First-principles data

We ran DFT-PBEsol on monoclinic potassium chromite (KCrO$_2$) (C2/m, No. 12) (-2% biaxial strain in the (100) plane) and found that its highest spin moment of any atom is 2.588 Bohr magnetons, its energy relative to the unstrained structure is 7.482 meV atom⁻¹ and its average in-plane stress (σ$_{xx}$ + σ$_{yy}$)/2 (tensile > 0) is -5.047 GPa. We ran PBE+U on monoclinic AlCo$_2$F$_9$ (C2, No. 5) and found that its highest spin moment of any atom is 3.250 Bohr magnetons. When cubic Hf$_2$SrBaO$_6$ (Fm-3m, No. 225) is calculated with rSCAN, the calculated E$_g$^dir is 4.256 eV. We ran DFT (LDA) on orthorhombic AlGaNP (Pmm2, No. 25) (+2% biaxial strain in the (001) plane) and found that its energy relative to the unstrained structure is 6.203 meV atom⁻¹ and its average in-plane stress (σ$_{xx}$ + σ$_{yy}$)/2 (tensile > 0) is 3.329 GPa. When Mn5NiSnGe (Amm2) (-0.5% uniaxial strain along [001]) is calculated with DFT-PBE, the maximum distance from Ni to its first-shell neighbors is 2.795 angstrom and the ⟨ε$_⊥$⟩ is 0.140 %. We ran DFT-r2SCAN on triclinic Ga$_4$Al$_2$P$_3$As$_3$ (P1, No. 1) (-3% uniaxial strain along [010]) and found that its a-axis lattice constant is 6.816 angstrom, its cell length b is 6.612 angstrom, its lattice parameter c is 6.859 angstrom, its crystal density is 4.246 g/cc, its mean nearest-neighbour (NN) spacing is 2.372 angstrom and its minimum first-shell coordination distance d$_{min}$ of As is 2.401 angstrom. We ran GFN1-xTB (tight binding) on PbSi9 (I-4) (remark: doubtful: the gap is so narrow that the bands may be inverted) and found that its conduction-band effective mass is 0.66 m₀. We ran DFT-r2SCAN on orthorhombic calcium titanate (CaTiO$_3$) (Pnma, No. 62) (on the lattice of CaMnO3) and found that its calculated E$_g$^dir is 2.951 eV. When unstrained CaTiO3 (orthorhombic perovskite, Pnma) is measured, the smallest direct gap is 3.5 eV (Gamma-Gamma, approximate). When InNaSi$_2$O$_6$ pyroxene is calculated with DFT-PBEsol, the V/N is 11.8 A^3/atom. In the lab, it shows a volume of 11.59 Å³/atom (diffraction). When a two-dimensional (2D) nanosheet of MoSeTe (-0.75% uniaxial strain in its plane, at right angles to a shortest lattice vector) is calculated with PET-OMat-S (machine-learned potential) (remark: without LO-TO splitting), the top zone-centre optical mode is 316 cm-1. We ran PBE0@PBE on PbBr2 (P-3m1) and found that its calculated E$_g$^dir is 4.030 eV. As measured, PbBr2 (Pnma) has a band gap of 4.1 eV (8 K, two-photon excitation spectroscopy). When tetragonal SiGe (I-4m2, No. 119) is calculated with DFT (LDA), the V/N is 16.4 A^3/atom. When hexagonal CoFe$_7$ (P-6m2, No. 187) (at 4 GPa) is calculated with LDA+SOC, the density of electronic states g(E) within roughly 0.2 eV on either side of the Fermi level is 1.186 states/eV per atom. We ran DFT-r2SCAN on AlBiO3 (Pm-3m) (on the lattice of TiBiO3) and found that its mean nearest-neighbour (NN) spacing is 2.132 angstrom and its mean distance d$_{avg}$ of the 6 nearest atoms from the Al site is 1.969 angstrom. When tetragonal AlSiGeTaO$_8$ (I-4m2, No. 119) (-0.5% biaxial strain in the (001) plane) is calculated with DFT-PBE, the calculated band-gap energy is 3.64 eV. When hexagonal GeSi$_2$C$_3$ (P6$_3$mc, No. 186) (on the lattice of TiSi2C3) is calculated with GLLB-SC, the directional harmonic mean hole mass ⟨1/m$_h$*⟩⁻¹ is 0.505 m₀. When TiTe (Fm-3m) is calculated with DFT-r2SCAN (remark: not the ground state; doubtful: it includes the strain energy of another functional's geometry), the energy per atom referenced to the NiAs-type structure is 173.5 meV atom⁻¹. When rhombohedral SnPbMg$_2$Li$_4$ (R-3m, No. 166) (-3% uniaxial strain along [0001]) is calculated with DFT-PBE, the ⟨ε$_⊥$⟩ is 0.119 %. We ran DFT-PBE on trigonal NbTaN (P3m1, No. 156) and found that its ρλ perpendicular to the c-axis is 10.66 10⁻¹⁶ Ω m² and its ρλ product along [001] is 9.489 10⁻¹⁶ Ω m². When rhombohedral Al$_2$GaB$_2$N$_5$ (R3m, No. 160) (-3.6% uniaxial strain along [0001]) is calculated with DFT-PBE, the ⟨ε$_⊥$⟩ is 0.699 %. When rhombohedral scandium aluminate (ScAlO$_3$) (R3c, No. 161) is calculated with PBE+D2, the calculated band-gap energy is 4.70 eV. When orthorhombic GeSiO$_4$ (Cmmm, No. 65) (-1% biaxial strain in the (100) plane) is calculated with HSE06@PBE, the calculated E$_g$^dir is 4.925 eV. When a two-dimensional (2D) nanosheet of vanadium disulfide (VS$_2$) (on the lattice of WS2) is calculated with DFT-PBEsol, the work function is 6.00 eV. We ran DFT-PBE on TiCoAl2 (P3m1) and found that its directionally averaged resistivity–mean free path product is 19.80 10⁻¹⁶ Ω m², its ρλ perpendicular to the c-axis is 19.78 10⁻¹⁶ Ω m² and its ρλ product along [001] is 19.86 10⁻¹⁶ Ω m².